Calculated properties

compound  symmetry  case  functional  cell volume per atom [Å^3/atom]  experiment
tetragonal PtCo4Mn5  P4/mmm  -  DFT (PBEsol)  12  -
orthorhombic Mo2WNbS8  Imm2  +1% biaxial strain in the (010) plane  PBE+D3(BJ)  18  -
B12PbGe  P4/mmm  -  DFT (PBE)  10  -
tetragonal In2PAs  P-4m2  +2.25% uniaxial strain along [001]  PET-OMat-S (machine-learned potential)  28  -
M'-yttrium orthotantalate  -  -0.75% biaxial strain in the (001) plane  MACE-MPA-0 (machine-learned potential)  13  unstrained YTaO4 (P2/c): volume 12.22 Å³/atom (diffraction)
hexagonal close-packed iridium  -  at 15 GPa  DFT (LDA)  14  Ir (Fm-3m) at ambient pressure: volume 14.15 Å³/atom (diffraction)
hcp Re  P63/mmc  +0.75% biaxial strain in the (0001) plane  DFT (PBEsol)  15  unstrained Re (P63/mmc): volume 14.71 Å³/atom (diffraction)
cubic SnAuZnLi  F-43m  at 6 GPa  optB86b-vdW  17  -
ZrWTe8  P422  -  PET-OMat-S (machine-learned potential)  30  -
rhombohedral K2ClBr  R-3m  +0.75% biaxial strain in the (0001) plane  DFT (PBE)  35  -
YScLa2O6  P-3m1  -  DFT (PBEsol)  16  -
tetragonal Na2Mn2AsBi  P4mm  -  DFT (PBEsol)  22  -
InGaAlAs3  Imm2  -  PET-OMat-S (machine-learned potential)  26  -
Cu6Ir3Pt  P-6m2  at 2 GPa  PBE+D3(BJ)-ATM  13  -
rhombohedral CaSrO2  R-3m  -  DFT (r2SCAN)  15  -
Tl2InScF6  Fm-3m  -  DFT (PBEsol)  19  -
tetragonal Sr4As2O  I4/mmm  -  DFT (PBEsol)  27  -
hexagonal ZnHgS2  P63mc  at 1.5 GPa  DFT (r2SCAN)  22  -
orthorhombic B2NP  Cmm2  at 3 GPa  PET-OMAD-S+D3(BJ) (machine-learned potential)  11  -
orthorhombic MoNb2Si6  C222  -2.25% biaxial strain in the (001) plane  MACE-MPA-0 (machine-learned potential)  14  -
orthorhombic Ni2Co4MoTa  Amm2  -0.8% biaxial strain in the (010) plane  PET-OMat-S (machine-learned potential)  12  -
Ga4As3Bi  Pmm2  +0.75% biaxial strain in the (001) plane  DFT (r2SCAN)  25  -
tetragonal Co2CaGe2  I4/mmm  -  PET-MAD-S 1.6 (machine-learned potential)  16  -
L12 TaIr3  Pm-3m  -  DFT (PBE)  15  volume 14.70 Å³/atom (diffraction)
hexagonal YCaNH2  P-6m2  -  PBE+D3(BJ)  21  -
hexagonal GaNbP  P-62m  -  MACE-MPA-0 (machine-learned potential)  16  -
orthorhombic AlInAsSb  Pmm2  +2.4% biaxial strain in the (001) plane  PET-MAD-S 1.6 (machine-learned potential)  29  -
rhombohedral AlGaSb2  R3m  -1% biaxial strain in the (0001) plane  DFT (LDA)  28  -
In2TeS  Ima2  -  DFT (PBE)  31  -
trigonal Mo3NbC2N2  P3m1  -  DFT (r2SCAN)  10  -
tetragonal Mn2La2O3Se2  I4/mmm  spins ferromagnetic  DFT (PBEsol)  17  -
SiGe  Imm2  +0.8% uniaxial strain along [100]  DFT (PBEsol)  21  -